Q: What does LDA give for HfZrBr4Cl4 in P2 (remark: doubtful: it includes the strain energy of another functional's geometry)?
A: The formation energy is -1.9 eV per atom.

Q: What does PBE give for Ga substituting for Zn in ZnSiAs2 in R3m (25% Ga)?
A: The length of lattice vector a is 4.042 Å, the unit-cell edge length c is 19.34 Å, the average distance from the dopant site to its 4 nearest neighbors is 2.487 Å and the ΔV_atom/V_atom is 1.141 %.

Task: estimate the LDA result for hexagonal Gd2O3 in P-3m1, no. 164.
Answer: maximum atom-resolved spin moment 6.778 μ_B

Q: What does LDA give for a sheet of Sb2S3 in P-3m1, no. 164 (2 monolayers)?
A: The electron affinity (EA) is 5.3 eV.

Task: estimate the PBEsol result for a sheet of Zr2Sn2S5Se3 (remark: doubtful).
Answer: vacuum work function 6.0 eV

Task: estimate the LDA result for the (10-10) surface of TiSiC2 in P63mc, no. 186 (film thickness 11.2 Å) (remark: doubtful: it includes the strain energy of another functional's geometry).
Answer: surface energy γ 2.3 J/m^2

Task: estimate the PBE+D3 result for a sheet of BP.
Answer: average in-plane Young's modulus Y_2D 131.3 N/m

Q: What does MACE-MPA-0+D3(BJ) (machine-learned potential) give for a neutral O vacancy (3-fold site) in ZrO2 in Pca21 (24-atom cell, O-rich)?
A: The formation enthalpy is 6.1 eV.

Task: estimate the r2SCAN result for the (100) surface of η2-AlCu in C2/m, no. 12 (film thickness 6.0 Å).
Answer: vacuum work function 4.3 eV

Task: estimate the RPBE result for Rb4CaCd3Cl12 in Im-3m, no. 229.
Answer: m_e* 0.36 m_e

Task: estimate the PBE result for ordered In0.2Ga0.8As in Imm2, no. 44 (remark: doubtful).
Answer: Θ_D (elastic) 300.1 K

Experiment gives SrO (Fm-3m) a volume of 17.18 Å³/atom (diffraction).
Q: What does PBEsol give for NaCl-type SrO?
A: The V/N is 17 Å³ per atom.

Q: What does HSE06 give for Li3LaCSe in Cm, no. 8?
A: The theoretical largest eigenvalue gap in the neighborhood of the Fermi level is 2.450 eV and the theoretical highest occupied to lowest unoccupied eigenvalue gap is 2.450 eV.

Task: estimate the PBE result for the (001) surface of TiB in Pnma (4.5 Å film) (remark: doubtful: it includes the strain energy of another functional's geometry).
Answer: surface energy γ 3.2 J/m^2

Task: estimate the optB86b-vdW result for a sheet of CuSnO2 in P4mm (1 layer) (remark: doubtful: the k-mesh, or the interpolation on it, may be too coarse).
Answer: DOS within ~0.2 eV of E_F 0.289 states/eV per atom

Q: What does PBE give for neutral As on the Ga site (site 2 of 2) in ordered Ga0.75Al0.25As in Amm2, no. 38 (vs. pure elements, 32 atoms/cell) (remark: doubtful: it includes the strain energy of another functional's geometry)?
A: The formation enthalpy is 2.1 eV.